DFT results

* ordered Sn<sub>1.5</sub>Si<sub>2.5</sub>GeC<sub>3</sub> (space group P3m1, no. 156), +1.6% biaxial strain parallel to (0001): DFT (r2SCAN) density of states within about 0.4 eV of the Fermi level 0.100 states/eV per atom
* Ga3Al2P4Sb (space group Imm2): hybrid DFT (HSE06) energy of formation -0.48 eV per atom
* W<sub>2</sub>MoCo<sub>3</sub> (space group Pmm2, no. 25): DFT (r2SCAN) longest distance from Mo to its first shell of neighbours 2.926 Å
* ordered TaReS<sub>2.5</sub>Te<sub>1.5</sub> (space group P3m1, no. 156): HSE06+D3(BJ) calculated band gap 0.00 eV
* Au3CuInBi (space group P3m1): DFT (PBEsol) energy of formation -0.02 eV per atom
* Co<sub>3</sub>Pd<sub>5</sub> (space group P4/mmm, no. 123), +1.5% biaxial strain parallel to (001): DFT (r2SCAN) net moment 0.98 μB per atom
* SrTlO<sub>3</sub> (space group Pm-3m, no. 221): MACE-MPA-0 (machine-learned potential) shear modulus (Hill average) 35.19 GPa, Young's modulus (Hill average) 93.76 GPa, elastic constant C11 168.0 GPa, elastic constant C12 55.77 GPa, elastic constant C44 25.51 GPa, Poisson's ratio (Hill average) 0.332
* Mn<sub>13</sub>Co<sub>2</sub> (space group C2/m, no. 12), at 7.5 GPa: DFT (LDA) net moment 0.00 μB per atom
* C4H6N6O3 (space group C2/c): PBEsol+D3(BJ) (remark: doubtful) hole mass (harmonic mean over directions) 4.667 m_e
* PbGe<sub>3</sub> (space group P3m1, no. 156): PET-OMAD-S (machine-learned potential) energy of formation 0.12 eV per atom
* bismuth dioxide (BiO<sub>2</sub>) (space group C2/c, no. 15): DFT (r2SCAN) calculated smallest direct gap 1.667 eV [measured: optical gap 2.0 eV (at an unstated temperature)]
* Zr2Cu2GeSiSb2 (space group P-4m2): r2SCAN-L volume 18.7 Å³ per atom
* Fe<sub>3</sub>Ir (space group P4/mmm, no. 123), +3.6% (001) biaxial strain, out-of-plane dimension fixed: TM density of states within about 0.2 eV of the Fermi level 0.556 states/eV per atom, spin polarisation near the Fermi level -17.52 %, largest spin moment on one atom 2.867 μB, energy relative to the unstrained cell 45.15 meV/atom, mean in-plane stress, positive in tension 15.21 GPa
* SrCrF<sub>4</sub> (space group I4/mcm, no. 140), ferromagnetically ordered: TASK net moment 0.67 μB per atom
* FeTe (space group Cmcm): AM05 net moment 0.00 μB per atom
* Hf<sub>3</sub>Ni<sub>4</sub>Ge<sub>4</sub> (space group Immm, no. 71): DFT (r2SCAN) energy of formation -0.70 eV per atom